DFT results

PBE gives LiAgMn2O4 (P2/m) (ferromagnetic (001) planes stacked antiferromagnetically) a largest spin moment on one atom of 3.499 μB and an energy relative to the ferromagnetic start of -69.57 meV per Mn atom.
r²SCAN gives Li2CdCrF7 (Ima2) a largest spin moment on one atom of 2.860 μB.
PBE gives ZrCr6Ge6 (P6/mmm) a largest spin moment on one atom of 0.000 μB.
PBEsol gives barium manganese arsenide (BaMn2As2) (I4/mmm) ((001) plane strained biaxially by -1%) a largest spin moment on one atom of 3.156 μB, an energy relative to the unstrained cell of 1.425 meV/atom and a mean in-plane stress, positive in tension of -1.001 GPa. Measurements on unstrained BaMn2As2 (ThCr2Si2 type, I4/mmm) find an ordered moment of 3.9 μB (for Mn).
LDA predicts that cobalt(II) chloride (CoCl2) (C2/m) (remark: not the ground state) has a largest spin moment on one atom of 2.265 μB. In experiments on CoCl2 (R-3m), the ordered moment is 3.15 μB (for Co, 4.2 K).
PBEsol gives KYCu2O4 (Amm2) (remark: doubtful) a largest spin moment on one atom of 0.139 μB.
PBE predicts that NbV2Ge2 (P4/mbm) has a largest spin moment on one atom of 0.000 μB.
PBE+U gives EuPt3As (P4/nmm) a largest spin moment on one atom of 6.700 μB.
HSE06 predicts that chromium mononitride (CrN) (I4/mmm) has a largest spin moment on one atom of 2.699 μB. Experimentally, CrN (phase not stated) has an ordered moment of 2.36 μB (for Cr, 4.2 K, low-temperature distorted phase, neutron diffraction).
LDA predicts that Eu4Ag3InAs4 (P-6m2) (at 1.5 GPa) has a largest spin moment on one atom of 6.559 μB.
WC gives Cs3FeF6 (Fm-3m) a largest spin moment on one atom of 4.176 μB.
PBE predicts that La2RuAlO6 (P4/mmm) (remark: doubtful) has a largest spin moment on one atom of 0.496 μB.
rev-vdW-DF2 gives MnBiTe3 (C2/m) (+1.5% shear strain between [001] and [010]) a largest spin moment on one atom of 2.919 μB, an energy relative to the unstrained cell of 0.008 meV/atom and a shear stress of 0.002 GPa.
AM05 gives Ba2LaRuO6 (R-3) a largest spin moment on one atom of 1.857 μB. Measurements on Ba2LaRuO6 (P-1) find an ordered moment of 1.96 μB (powder, for Ru, neutron diffraction).
PBE+U predicts that Ag2MnTiF8 (I-4) has a largest spin moment on one atom of 4.640 μB.
r²SCAN predicts that MnGa4 (Im-3m) has a largest spin moment on one atom of 2.101 μB. In experiments on it, the ordered moment is 0.8 μB (for Mn, at 1.5 K, by neutron powder diffraction, on a polycrystal).
PBE+U gives MnZrO3 (R3c) a largest spin moment on one atom of 4.638 μB.
PBE+U gives YNiSn2O7 (Cmme) a largest spin moment on one atom of 1.280 μB.
PBE+U+D3(BJ) predicts that beta-copper(II) pyrophosphate (ε_biax = +1% in the (100) plane, all other strains zero) (remark: not the ground state) has a largest spin moment on one atom of 0.762 μB.
PBEsol gives CuZn5O6 (P3m1) (+2.25% shear deformation between [11-20] and [0001]) a largest spin moment on one atom of 0.231 μB, an energy relative to the unstrained cell of 0.568 meV/atom and a shear stress of 0.678 GPa.
PBE+U predicts that huntite-type GdGa3B4O12 has a largest spin moment on one atom of 6.840 μB.
r²SCAN predicts that KLaFeTaO6 (F-43m) has a largest spin moment on one atom of 4.138 μB.
PBE+U gives GdPt3Ge (P4/nmm) a largest spin moment on one atom of 6.890 μB.
PBE+U gives Ba2CoB2O6 (C2/m) a largest spin moment on one atom of 2.740 μB.
PBE predicts that Hf2TiVO8 (C2/m) ((001) plane strained biaxially by -0.8%) has a largest spin moment on one atom of 0.947 μB.
PBE predicts that Cr3FeO6 (R3) (-3% biaxial strain in the (0001) plane, other dimensions held) has a largest spin moment on one atom of 3.718 μB and a mean in-plane stress, positive in tension of -14.67 GPa.
PBE+D3(BJ) gives Ti2Cl3I3 (Amm2) (+1% [100] uniaxial strain, lateral dimensions fixed) a largest spin moment on one atom of 0.136 μB, an energy relative to the unstrained cell of 0.225 meV/atom and a uniaxial stress, positive in tension of 0.569 GPa.
PBEsol predicts that rutile NiF2 (P42/mnm) (-1.2% biaxial strain in the (001) plane) has a largest spin moment on one atom of 1.613 μB, an energy relative to the unstrained cell of 2.091 meV/atom and a mean in-plane stress, positive in tension of -2.136 GPa. Measurements on unstrained NiF2 (rutile, P42/mnm) find an ordered moment of 2 μB (for Ni).
PBE predicts that Mo2Co (Fm-3m) (at 2.5 GPa) (remark: not the ground state; doubtful) has a largest spin moment on one atom of 0.205 μB.
PBE predicts that W3CrCu2B (Fd-3m) has a largest spin moment on one atom of 0.590 μB.
PBEsol gives GOS (Gd2O2S) (P-3m1) (at the lattice parameters of Lu2O2S) a largest spin moment on one atom of 6.872 μB. In experiments on unstrained Gd2O2S (P-3m1), the ordered moment is 6.78 μB (powder, for Gd, 1.8 K, magnetisation plateau above 12 T).
PBEsol predicts that double perovskite Ba2NiMoO6 has a largest spin moment on one atom of 1.564 μB. As measured, it has an ordered moment of 2.04 μB (for Ni, neutron powder diffraction).